First-principles data

chalcopyrite silver gallium ditelluride, temperature: 900, bands: hse06, doping: 19; r2SCAN's bands fitted to HSE06's (with spin-orbit coupling); signed HSE06+SOC energy gap of the underlying bands (negative = overlap) 0.99 eV
Ca$_{12}$Be$_{17}$O$_{29}$ (F$\bar{4}$3m, no. 216); DFT-r2SCAN; E$_{form}$ -3.1 eV atom⁻¹
Hf$_2$Pt$_3$ (I4/mmm, no. 139), (116) facet; DFT-r2SCAN; surface energy per unit area 1.9 J/m2
Hf$_6$CoAl$_2$ (P$\bar{6}$2m, no. 189); the Boltzmann equation for a metal (r2SCAN, scaled by Ziman's formula, with PBEsol's spin-orbit correction); electrical resistivity due to phonon scattering at 77 K in the Ziman approximation, using r2SCAN with any correction for spin-orbit interaction 18.69 μΩ cm
vanadium(II) oxide (VO) (Pmmn, no. 59); r2SCAN, Reuss's bound at 300 K; r2SCAN-calculated K$_{Reuss}$ at 300 K 177.6 GPa
InGaS$_3$ (P6$_1$, no. 169); r2SCAN+rVV10, averaged at 300 K; direction-averaged hole mass 2.98 m0
Nb$_2$Mn$_3$Al (P6$_3$/mmc, no. 194); DFT-r2SCAN; maximum local magnetic moment 2.83 μ_B; μ$_{0M}$ 0.00 T; abs(P(E$_F$)) 0.00 %; ferromagnetic stabilization energy relative to the lowest competing magnetic order -185 meV per magnetic atom
La2SbO (P4/nmm); DFT-r2SCAN; E$_{form}$ -2.3 eV atom⁻¹
Sc$_3$GeS$_2$ (Immm, no. 71), (105) facet; DFT-r2SCAN; surface energy per unit area 0.8 J/m2
BaSr$_2$Y$_6$O$_{12}$ (P$\bar{6}$, no. 174); DFT-r2SCAN; r2SCAN-calculated ε$_{inf}$ 3.91
La3MgO (Pm-3m); r2SCAN+rVV10; net magnetization 0.0 μ_B/atom
CdGaSbS (R3m), temperature: 300, bands: hse06, carriers: electrons, doping: 18; strained cells' levels (r2SCAN, without spin-orbit coupling); deformation potential Ξ of the conduction band 4.5 eV
PdCu5Al2 (P4/mmm); DFT-r2SCAN; median-to-maximum ratio of the plasma frequencies along the three principal axes 1; solar absorptivity of a planar surface 24 %; daylight transmittance at a film thickness of 200 nm 0.00 %; Q$_{LSP}$ (−ε′/ε″) at 555 nm 1.18; R at 555 nm 68 %; reflectivity difference ΔR between polarisations at λ = 555 nm 15 points
Sc$_4$SiSe$_3$ (I4/mmm, no. 139); DFT-PBEsol; electrical resistivity at 300 K 22 μΩ cm
BaHgSnS$_4$ (Ama2, no. 40); DFT-HSE06; computed E$_{gap}$ 2.9 eV; vs expt.: band gap = 2.77 eV (powder)
Ag$_5$SbS$_4$ (Cc, no. 9), wavelength: 355, thickness: 2000, diameter: 50, bias: 3, gap: HSE06, bands: semilocal; a photodiode's simulation (drift-diffusion, with HSE06's gap and AMSET on r2SCAN's bands); photodiode f$_{3dB}$ 1.32 GHz; quantum efficiency at a wavelength of 355 nm 100 %; bandwidth × quantum efficiency 1.32 GHz; J$_{sat}$ 91.6 A/cm²